Calculated properties

Li2CdGe [R-3m] / r2SCAN / shear modulus: 28 GPa / Young's modulus: 70 GPa
HfO$_{3}$Ta$_{4}$V [Pmmn, No. 59] / PBE / volume: 14.5 Å³ per atom
BiCeF$_{4}$Th [P6$_{3}$mc, No. 186] / r2SCAN+U / shear modulus: 43 GPa / Young's modulus: 113 GPa
Bi$_{4}$Gd$_{2}$O$_{9}$ [P4$_{2}$/mcm, No. 132] / r2SCAN / volume: 16.9 Å³ per atom
KCuI2 [C2/m] / r2SCAN+rVV10 / theoretical band gap: 2.82 eV
C$_{3}$V$_{4}$ [C2/c, No. 15] / r2SCAN / net moment: 0.00 μB per atom
niobium dioxide fluoride (NbO$_{2}$F) [Amm2, No. 38] / HSE06 / theoretical band gap: 3.24 eV [observed: NbO2F (alloy, Pm-3m): band gap 3.1 eV (diffuse reflectance)]
As$_{2}$Be$_{2}$O$_{7}$ [P$\bar{3}$1m, No. 162] / HSE06 / theoretical least direct gap: 3.58 eV
ScNi2Be3 [P6/mmm] / r2SCAN (remark: the magnetic order is undecided) / largest atomic moment: 0.08 μB / magnetisation: 0.06 T / size of the spin polarisation at Fermi level: 18 % / lead of parallel spins over the best other order: 1.4 meV per magnetic atom
hexagonal perovskite Ba$_{5}$O$_{15}$Ta$_{4}$ / r2SCANh / energy of formation: -3.33 eV per atom
Cs2RbAg3Bi2 [R-3m] / HSE06 / theoretical band gap: 1.60 eV
As$_{2}$Mn$_{2}$NiPd [P4/nmm, No. 129] / r2SCAN / density: 7.70 g/cm³ / cohesive energy: 3.89 eV/atom / states at Fermi level: 0.322 per eV per atom